First-principles data

SnBi2Se2Te2 (R3m), +1.6% biaxial strain in the (0001) plane, other dimensions held by GFN1-xTB (tight binding) => lowest optical phonon at the zone centre (negative if imaginary) 27.81 cm⁻¹
CuBOSe (Cc) by GGA-PBEsol => calculated smallest direct gap 1.217 eV
GaZr$_2$Mg (P4/mmm) by r²SCAN => volume 20 Å³/atom
Zr2Cu3Si (R-3m) by HSE => calculated band gap 0.0 eV
C49 HfGe$_2$, -3% biaxial strain in the (010) plane by optB88-vdW => volume 18 Å³/atom; vs expt.: unstrained HfGe2 (Cmcm): volume 18.03 Å³/atom (diffraction)
Ga$_2$Mg$_6$Ca$_3$Sr (R3m) by HSE => calculated band gap 0.0 eV
AlGa$_2$Ba$_2$Si (P$\bar{4}$m2) by HSE => volume 28 Å³/atom
Sn$_6$AsP$_5$ (Cm) by r²SCAN+rVV10 => energy of formation 0.0 eV/atom
AlGe3C3N (Pm) by LDA => volume 11 Å³/atom
CoCs$_2$S$_2$F (P$\bar{3}$m1), +0.75% uniaxial strain along [0001] by HSE => calculated smallest direct gap 2.235 eV, energy relative to the unstrained cell 0.362 meV/atom, uniaxial stress, positive in tension 0.701 GPa
MnVCaP$_2$ (I$\bar{4}$m2) by PBEsol+DMFT => largest lasting moment of a d shell in the paramagnet 1.703 μB, largest instantaneous moment of a d shell 2.461 μB
TaNb3W2Zn2 (I4mm) by HSE => energy of formation 0.0 eV/atom
YLuV₂Se₈ (I-4) by HSE12 => calculated smallest direct gap 1.159 eV
HfBe$_5$ (P6/mmm) by r²SCAN => lattice constant a 4.518 Å, lattice constant c 3.436 Å, density 6.111 g/cm³, mean distance to the nearest neighbour 2.232 Å; vs expt.: a = 4.534, c = 3.471 Å (CaZn5 type, X-ray diffraction), density 6.006 g/cm³ (X-ray density)
Zn$_5$SSe$_3$Te (R3m) by B1WC => calculated band gap 1.3 eV
ScRbTe$_2$ (R$\bar{3}$m) by GGA-PBEsol => bulk modulus 33 GPa